We ran r2SCAN on the neutral point defect V_Sr in Sr₂ScRuO₆ in R-3, rhombohedral (30 atoms per supercell) (remark: not the ground state) and found that its highest spin magnetic moment among all atomic sites is 1.605 μB. We ran HSE06 on ordered PbS₀.₆Se₀.₄ in C2/m, monoclinic and found that its minimum distance between any two atoms is 2.976 Å. We ran r2SCAN on the point defect Te_Cl (next to 1 Mn) in Fr₂MnCl₄ in I4/mmm, tetragonal (on 1 of 16 sublattice sites) and found that its calculated max. energy gap near EF is 1.975 eV and its calculated energy gap between occupied and unoccupied states is 0.298 eV. We ran PBEsol on In3Al2AsSb4 in C2 and found that its aggregate shear-wave velocity VS is 2.205 km/s and its θD^el is 233.4 K. When the Ta₃Mo (110) surface in Fm-3m, cubic (4.6 Å thick) is calculated with PBEsol+DMFT, the largest long-lived d-shell local moment in the paramagnetic state is 0.162 μB, the max. instantaneous d moment is 1.763 μB and the ratio of the quasiparticle effective mass to the band mass is 1.038. We ran TASK on the point defect W_Sb (site 2 of 2) in GeSb₂Te₄ in R3m, rhombohedral (on 1 of 8 sublattice sites) and found that its total spin magnetic moment of the cell is 3 μB and its highest spin magnetic moment among all atomic sites is 2.079 μB. When the (100) surface of BaAgCuSb2 in P4/nmm (9.4 Å film) is calculated with TM, the WF is 3.86 eV. We ran r2SCAN on the neutral point defect Cᵢ in ZrRh₂Cu in P4/mmm, tetragonal (32 atoms per supercell) and found that its average DOS within approximately ±0.4 eV of the Fermi level is 0.370 states/eV per atom. We ran PBEsol on Pt2PdCu3 in P4/mmm and found that its E_form is -0.11 eV/atom. When cubic Y₂O₃ is calculated with HSE06, the lattice parameter along the a axis is 10.59 Å. When Y2O3 (Ia-3) is measured, a = 10.604 Å (bixbyite). We ran mBEEF on a neutral Ca interstitial in Ca2AlO4 in I4/mmm (35-atom cell) and found that its average DOS within approximately ±0.4 eV of the Fermi level is 0.627 states/eV per atom. We ran r2SCAN on the point defect Cd_Mg (next to 2 Bi and 10 Mg) in Mg₁₄MnBi in P-6m2, hexagonal (on 1 of 42 sublattice sites) and found that its average DOS within approximately ±0.4 eV of the Fermi level is 0.427 states/eV per atom, its spin polarization near EF is -18.58 %, its total spin magnetic moment of the cell is 12.21 μB and its highest spin magnetic moment among all atomic sites is 4.384 μB. When ScMnFe4 in F-43m is calculated with r2SCAN, the lattice parameter along the a axis is 6.952 Å. When the LaZn₂As₂ (10-11) surface in P-3m1, trigonal (9.7 Å thick) is calculated with r2SCAN, the WF is 3.26 eV. When ordered Mg₀.₅Zn₀.₅S₀.₇₅Se₀.₂₅ in Amm2, orthorhombic is calculated with PBEsol, the relative permittivity εr (electronic contribution, averaged over directions) is 5.253 and the n∞ (orientational average) is 2.292. When CdPbTa₂O₇ in Imma, orthorhombic is calculated with r2SCAN, the ΔE_mix vs. Fd-3m Pb₂Ta₂O₇ and Fd-3m Cd₂Ta₂O₇ is -32.08 meV atom⁻¹.